Computed values

FeVMg₆O₈ (P4/mmm, #123) by rMS-RPBEl => largest spin moment on one atom 3.492 μB
Cu₂MnRb₂Te₄, film with its surfaces parallel to the (110) planes, roughly 8 angstroms thick, using the ordered phase's crystallographic axes by DFT-PBEsol => largest spin moment on one atom 3.169 μB
(100)-oriented VTi₂O₆ surface (Pnnm, #58), 7.0 Å thick film by HSE12s => largest spin moment on one atom 0.833 μB
RuBa₂O₂Se₂ (C2/m, #12) by DFT-r2SCAN => largest spin moment on one atom 1.247 μB
VOF₃, neutral vacancy on the oxygen sublattice (v_O) in a sheet, 40-atom host supercell by BEEF-vdW (remark: doubtful: differences from other cells or methods may come from unequal k-meshes, smearings or other settings) => largest spin moment on one atom 1.665 μB
(100)-oriented TiK₂F₅ surface (Immm, #71), 8.0 Å thick film by DFT-r2SCAN => largest spin moment on one atom 0.795 μB
BeRbCl₃ (C2/m, #12), neutral interstitial hydrogen atom (Hᵢ), 30-atom host supercell by DFT-HSE06 (remark: doubtful) => largest spin moment on one atom 0.774 μB
CuV2O6 (P-1) by DFT-PBEsol => largest spin moment on one atom 0.543 μB [experiment: ordered moment 0.72 μB (for Cu, assuming one of two possible magnetic structures, extrapolated to 0 K, by neutron diffraction, on a powder)]
CoTeO3 (Pnma) by PBEsol+SOC (remark: not the ground state) => largest spin moment on one atom 2.554 μB, largest orbital moment on one atom, in size 0.188 μB
(010)-oriented CrCuBaTe₃ surface (P2₁/m, #11), 10.5 Å thick film by HISS => largest spin moment on one atom 3.624 μB
MnTiO₄ (Cccm, #66) by DFT (LDA) => largest spin moment on one atom 2.824 μB
CoSb₂O₃Br₂ (P1̄, #2) by DFT-HSE06 (remark: not the ground state) => largest spin moment on one atom 2.700 μB
CuSrF₄ (I4/mcm, #140) by LDA+U => largest spin moment on one atom 0.790 μB
Fe₃O₄ (I4₁/amd, #141) by DFT-HSE06 => largest spin moment on one atom 4.016 μB [experiment: Fe3O4 (Fd-3m): ordered moment 4 μB (powder, for Fe, 298 K, A (tetrahedral) site, room temperature uncertain)]
V₂Ba₂O₅ (P4/mmm, #123), titanium dopant on a vanadium site (Ti_V), 1 out of 8 by HISS => largest spin moment on one atom 1.763 μB
V₂MnCa₂O₈ (C2/m, #12) by r²SCAN+rVV10 => largest spin moment on one atom 2.630 μB